Calculated properties

DFT-PBEsol run on Mg2SiO4 (dimagnesium silicate) in Fd-3m, #227, (110) in-plane biaxial strain of +2% (remark: without LO-TO splitting) finished: top zone-centre optical mode = 788 cm^-1; vs experiment: unstrained Mg2SiO4 (Fd-3m): highest zone-centre phonon = 834 cm⁻¹ (Raman)
DFT-HSE06 run on MgPb3Sn2Se6 in C2/m, #12, pressure: 4 GPa finished: computed electronic band gap = 0.26 eV
MS1 run on RbClF2 in R-3m, #166 finished: computed electronic band gap = 4.16 eV
MS-B86bl run on Cu3Au-type Pt3Cd, with the lattice vectors of Pt3In finished: density of electronic states g(E) within roughly 0.2 eV on either side of the Fermi level = 0.901 states/eV per atom, Fermi velocity averaged over the Fermi surface = 4.416 10⁵ m/s
HISS run on Nb2CrMn in Fm-3m, #225, uniaxially strained by +2% along [001], zero transverse strain (remark: without LO-TO splitting) finished: top zone-centre optical mode = 290 cm^-1
DFT-PBEsol run on Zr5Ga in P4/mmm, #123 (remark: without LO-TO splitting) finished: top zone-centre optical mode = 200 cm^-1
DFT-r2SCAN run on Ti4RuAlN2 in P-6m2, #187 (remark: doubtful) finished: electron-phonon resistivity at 300 K = 68.0 μΩ·cm
DFT-HSE06 run on Mo4W5 in P-3m1, #164, with the lattice vectors of Ta4W5 (remark: without LO-TO splitting) finished: top zone-centre optical mode = 235 cm^-1
DFT-HSE06 run on Al2S2Se in Cc, #9 finished: formation energy per atom = -1.12 eV atom⁻¹
HISS run on Mg5Zn in R32, #155 finished: computed electronic band gap = 0.00 eV
DFT-r2SCAN run on SrCa2Te3 in P-3m1, #164 finished: D_calc = 4.461 g/cm³, mean NN distance = 3.225 Å, cell length a = 4.587 Å, lattice constant c = 11.25 Å, mean distance d_avg of the 6 nearest atoms from the Te site = 3.245 Å
DFT-r2SCAN run on SrPdSb in P-6m2, #187, +1% uniaxial deformation along [1-100] finished: lowest q = 0 optical phonon frequency ν_opt (minus sign if imaginary) = 89.61 cm^-1
DFT-PBEsol run on HfMnAu4 in C2/m, #12, under +1.5% shear between [010] and [100] finished: density of electronic states g(E) within roughly 0.2 eV on either side of the Fermi level = 0.380 states/eV per atom, spin polarisation of the electronic states near the Fermi level = 32.12 %, largest single-site spin moment (m_max) = 4.012 μB, E_strain = 0.964 meV per atom, tangential stress = 1.203 GPa
DFT-PBEsol run on Mg2AgAlSe4 in I-42m, +2.4% biaxial strain in the (001) plane finished: total (electronic + ionic) dielectric constant = 8.4
r2SCAN+rVV10 run on YRh2Sn in I4/mmm, #139 finished: formation energy per atom = -0.85 eV atom⁻¹
HISS run on WSTe in P3m1, #156 finished: computed electronic band gap = 0.00 eV
rVV10 run on HfTe2Se in P21/m, #11 finished: density of electronic states g(E) within roughly 0.4 eV on either side of the Fermi level = 0.285 states/eV per atom, isotropic shear modulus μ (Hill approximation) = 22.00 GPa, Young's modulus (Voigt–Reuss–Hill average) = 55.68 GPa, largest normal-mode wavenumber at the simulation cell's Brillouin-zone center = 194.8 cm^-1, mixing energy relative to HfSe3 and HfTe3 in the P21/m structure = -3.048 meV per atom, Poisson's ratio (Hill) = 0.266
DFT-PBEsol run on Na2AuCoO4 in Cm, #8 (remark: doubtful: it relaxed to a cell whose proportions differ from the given one's by over 8%) finished: S-wave velocity of the polycrystalline material = 1.842 km s⁻¹, Debye temperature from elastic constants = 255.1 K
BEEF-vdW run on KScTe2 in P63/mmc, #194 finished: Debye temperature from elastic constants = 209.2 K
DFT-PBEsol run on ordered Mg0.75Cd0.25O in Imm2, #44 finished: S-wave velocity of the polycrystalline material = 3.278 km s⁻¹, Debye temperature from elastic constants = 475.5 K
DFT-PBEsol run on SrAgO2 in Cmmm (remark: without LO-TO splitting) finished: top zone-centre optical mode = 455 cm^-1
PBEsol+D3 run on PbZn3Se2STe in Cm, #8 finished: conduction-band effective mass = 0.24 m_0
r2SCAN+D4 run on Li2AgAsS4 in I-42m (remark: without LO-TO splitting) finished: top zone-centre optical mode = 413 cm^-1
rVV10 run on Sn3Se4Te2 in P3m1 finished: B_0 = 27 GPa
DFT-r2SCAN run on Sr2AlO4 in I4/mmm, #139 finished: volume per atom = 12.8 Å³ per atom
DFT-PBEsol run on cubic zirconium oxide finished: energy relative to the Pnma phase = -20.49 meV per atom
DFT-HSE06 run on Mg5CdSe6 in Cm, #8 finished: computed electronic band gap = 3.17 eV
DFT-PBEsol run on Hf2N2O in I4/mmm, #139 finished: volume per atom = 17.0 Å³ per atom
DFT-PBEsol run on VAl3 (vanadium trialuminide) in Pm-3m, #221, pressure: 12 GPa finished: density of electronic states g(E) within roughly 0.2 eV on either side of the Fermi level = 0.691 states/eV per atom, Fermi velocity averaged over the Fermi surface = 4.080 10⁵ m/s
MACE-MPA-0 (machine-learned potential) run on HfV2Rh9 in P-3m1, #164, (0001) in-plane biaxial strain of +1.6% (remark: without LO-TO splitting) finished: top zone-centre optical mode = 223 cm^-1
DFT (LDA) run on HfTi2SiO8 in Cmm2 finished: directional harmonic mean hole mass ⟨1/m_h*⟩⁻¹ = 2.151 m_0
revTPSS run on InAl3N2As2 in P3m1, #156, under +2.4% shear between [1-100] and [11-20] finished: density of electronic states g(E) within roughly 0.2 eV on either side of the Fermi level = 0.069 states/eV per atom